First-principles data

| Formula | Symmetry | Theory | Result | expt. |
|---|---|---|---|---|
| ZnO | P42/mnm | r2SCAN | Hill shear modulus 34.35 GPa; VRH-averaged elastic modulus E 95.15 GPa; elastic modulus C11 156.9 GPa; elastic modulus C12 109.9 GPa; elastic modulus C13 127.0 GPa | ZnO (P63mc): shear modulus = 45.5 GPa (298 K, isotropic average from single-crystal elastic constants), Young's modulus = 123.5 GPa (ceramic, pore-free) |
| WFePtNi intermetallic | #99 | PET-OMat-S (machine-learned potential) | Hill shear modulus 97.68 GPa; VRH-averaged elastic modulus E 255.2 GPa; elastic modulus C11 399.9 GPa; elastic modulus C12 91.18 GPa; elastic modulus C13 175.9 GPa; elastic modulus C33 294.3 GPa | - |
| ordered Hg0.5Zn0.5S | #156 | MACE-MPA-0+D3(BJ) (machine-learned potential) | Hill shear modulus 20.74 GPa; VRH-averaged elastic modulus E 56.42 GPa; elastic modulus C11 90.74 GPa; elastic modulus C12 54.55 GPa; elastic modulus C13 47.66 GPa; elastic modulus C33 128.9 GPa | - |
| FeNi2ZnAl2 intermetallic | #6 | PET-OMat-S (machine-learned potential) | Hill shear modulus 66.12 GPa; VRH-averaged elastic modulus E 173.7 GPa | - |
| LuTaO4 (lutetium tantalum oxide) | #14 | SevenNet-0 (machine-learned potential) | Hill shear modulus 52.92 GPa; VRH-averaged elastic modulus E 129.3 GPa; ν_VRH 0.222; speed of sound (longitudinal, polycrystalline) 3.994 km s⁻¹; isotropic aggregate VS 2.387 km s⁻¹; Debye temperature ΘD from the average sound velocity 338.8 K | - |
| HfNb2MoN4 (hafnium niobium molybdenum nitride) | #10 | PET-OMat-S (machine-learned potential) | Hill shear modulus 161.4 GPa; VRH-averaged elastic modulus E 408.5 GPa | - |
| TaNb2P3 (tantalum niobium phosphide) | #8 | PET-OMat-S+D3(BJ) (machine-learned potential) | Hill shear modulus 119.2 GPa; VRH-averaged elastic modulus E 299.5 GPa; ν_VRH 0.256; speed of sound (longitudinal, polycrystalline) 6.667 km s⁻¹; isotropic aggregate VS 3.820 km s⁻¹; Debye temperature ΘD from the average sound velocity 506.0 K | - |
| zinc-blende ZnS | #216 | r2SCAN | Hill shear modulus 36.63 GPa; VRH-averaged elastic modulus E 95.33 GPa; elastic modulus C11 109.4 GPa; elastic modulus C12 65.15 GPa; elastic modulus C44 51.37 GPa | shear modulus = 33 GPa (cubic, polycrystal, 293 K, isotropic average from single-crystal data), Young's modulus = 75 GPa (zincblende), C11 = 104.6 GPa (single crystal, 300 K), C12 = 64.6 GPa (sphalerite, single crystal, 298 K), C44 = 46.1 GPa (zincblende, 300 K) |
| RuCo2Si6 (ruthenium cobalt silicide) | #164 | MACE-MPA-0 (machine-learned potential) | Hill shear modulus 34.55 GPa; VRH-averaged elastic modulus E 97.20 GPa; elastic modulus C11 229.8 GPa; elastic modulus C12 141.2 GPa; elastic modulus C13 142.9 GPa; elastic modulus C33 246.9 GPa | - |
| cubic RhSi | #198 | r2SCAN | Hill shear modulus 95.50 GPa; VRH-averaged elastic modulus E 253.6 GPa; elastic modulus C11 359.6 GPa; elastic modulus C12 188.2 GPa; elastic modulus C44 102.7 GPa; ν_VRH 0.328 | - |
| In2GaAl3N6 (indium gallium aluminum nitride) | #8 | MACE-MPA-0 (machine-learned potential) | Hill shear modulus 87.46 GPa; VRH-averaged elastic modulus E 222.1 GPa; ν_VRH 0.270; HV (empirical estimate) 13.21 GPa; speed of sound (longitudinal, polycrystalline) 7.314 km s⁻¹; isotropic aggregate VS 4.107 km s⁻¹ | - |
| ordered Na0.5Li0.5LaSn2O6 | #6 | MACE-MPA-0 (machine-learned potential) | Hill shear modulus 72.50 GPa; VRH-averaged elastic modulus E 183.2 GPa; ν_VRH 0.263; speed of sound (longitudinal, polycrystalline) 6.053 km s⁻¹; isotropic aggregate VS 3.431 km s⁻¹; Debye temperature ΘD from the average sound velocity 481.4 K | - |